DFT results

4H-SnS2 (#186), sheet, 3-layer by HSEsol → E_vac − E_CBM 5.22 eV; vs measured: SnS2 (P-3m1): electron affinity 4.24 eV
orthorhombic tridymite (SiO2) (#20), (110) surface plane, slab thickness = 4.4 Å by HSE06 → E_vac − E_CBM 2.40 eV; vs measured: SiO2 (phase not stated): electron affinity 0.9 eV
wurtzite CdSe (10-10) surface (#186), slab thickness = 11.4 Å by MS2 → E_vac − E_CBM 4.40 eV; vs measured: CdSe (hexagonal, P63mc): electron affinity 4.95 eV
zinc blende InP (110) surface (#216), slab thickness = 10.4 Å by PBE+D4 → E_vac − E_CBM 4.20 eV; vs measured: electron affinity 4.4 eV ((110) face, derived from the photoelectric threshold)